[PBE+D3(BJ)] MoReS8W2 (P-6m2, No. 187), strained +1.5% in shear between [1-100] and [0001]: mean NN distance = 2.401 Å, shortest S–X distance (X in the first shell) = 2.390 Å, longest center-to-vertex distance in the S coordination polyhedron = 2.410 Å
[PBE0@PBE] theta-Al2O3 (C2/m, No. 12), uniaxial strain ∥ [010]: +4.5%: theoretical VBM–CBM gap = 6.74 eV [experiment: unstrained Al2O3 (θ, C2/m): band gap = 7.4 eV]
[DFT-LDA] Se2V, two-dimensional crystal, in the unit cell of NbSe2: theoretical VBM–CBM gap = 0.00 eV
[PET-OMat-S (machine-learned potential)] Mg2Pd (P6_222, No. 180): lowest zone-centre optic mode frequency (negative when imaginary) = 43.66 cm⁻¹
[DFT-LDA] Cd2STe (P-4m2, No. 115) (remark: without LO-TO splitting): top zone-centre optical mode = 270 cm⁻¹
[revPBE+D3(BJ)] Zn2SSe (P-4m2): G_VRH = 28.99 GPa, aggregate Young's modulus Y (VRH) = 76.78 GPa, elastic stiffness c11 = 120.5 GPa, elastic stiffness c12 = 36.64 GPa, elastic stiffness c13 = 61.20 GPa
[DFT (PBE)] wurtzite MgS: static dielectric constant ε0 = 6.8 [experiment: MgS (rock salt, Fm-3m): static permittivity = 11]
[DFT (PBE)] DyLiS2 (R-3m, No. 166): heat of formation = -1.80 eV/atom
[GW (G₀W₀@PBE)] CsNaTe (P4/nmm): theoretical smallest valence-to-conduction band gap at the same k-point = 3.237 eV
[DFT (PBEsol)] double perovskite Ca2O6SiTi, +4.5% biaxial strain parallel to (001): strain energy Es = 46.21 meV per atom, average in-plane normal stress (+ tensile, − compressive) = 14.97 GPa
[r2SCAN meta-GGA] Cu2Zn (I4/mmm, No. 139): average DOS within approximately ±0.2 eV of the Fermi level = 0.288 states/eV per atom, Fermi-surface average of vF = 10.71 10⁵ m/s
[HSEsol] NbTiO4 (I-4m2): theoretical VBM–CBM gap = 0.00 eV
[r2SCAN meta-GGA] B6Y (Pm-3m, No. 221), +0.75% biaxial strain parallel to (111): V/N = 9.8 Å³ per atom
[SevenNet-0 (machine-learned potential)] FeMn2O3 (P-3m1, No. 164) (remark: without LO-TO splitting): top zone-centre optical mode = 413 cm⁻¹
[r2SCAN meta-GGA] HfSi4Ti (F222, No. 22), at 7.5 GPa: average DOS within approximately ±0.2 eV of the Fermi level = 0.314 states/eV per atom
[revPBE] CoMnNiPd (Pmm2, No. 25), +2.25% biaxial strain parallel to (100): average DOS within approximately ±0.2 eV of the Fermi level = 0.706 states/eV per atom, Fermi-surface average of vF = 3.257 10⁵ m/s, spin polarisation in the vicinity of the Fermi level = -52.50 %, largest single-site spin moment (m_max) = 3.469 μ_B
[PW91] delta-MoN (P6_3mc, No. 186): average DOS within approximately ±0.4 eV of the Fermi level = 0.409 states/eV per atom
[MACE-MPA-0 (machine-learned potential)] As4IKO6 (P6/mmm, No. 191): V/N = 20.1 Å³ per atom [experiment: volume = 18.45 Å³/atom (diffraction)]
[DFT (PBE)] Si3TiV4 (I4/mcm, No. 140): V/N = 13.4 Å³ per atom
[vdW-DF2] IPZr (P3m1, No. 156): elastic stiffness c33 = 29.49 GPa, elastic stiffness c44 = 5.49 GPa, Poisson's ratio (Voigt–Reuss–Hill average) = 0.266
[HSE06 hybrid DFT] GeHgSe2, two-dimensional crystal (remark: doubtful: the step to a band edge, which was taken from another method's bands, may not hold here): ionization potential (IP) = 5.87 eV
[DFT (PBE)] tetragonal BaO2 (I4/mmm), +3% uniaxial strain along [110]: hole effective mass (harmonic mean over directions) = 2.749 m_e, strain energy Es = 4.521 meV per atom, axial stress under uniaxial loading (tensile positive) = 2.689 GPa
[DFT (PBE)] MnSe (I-4m2, No. 119), -1% biaxial strain parallel to (110): magnetic moment = 0.00 μB per atom
[DFT (PBE)] chalcopyrite AgAlSe2 (I-42d), -4.5% biaxial strain in the (100) plane, other dimensions held: mean NN distance = 2.418 Å, shortest Ag–X distance (X in the first shell) = 2.583 Å, longest center-to-vertex distance in the Ag coordination polyhedron = 2.594 Å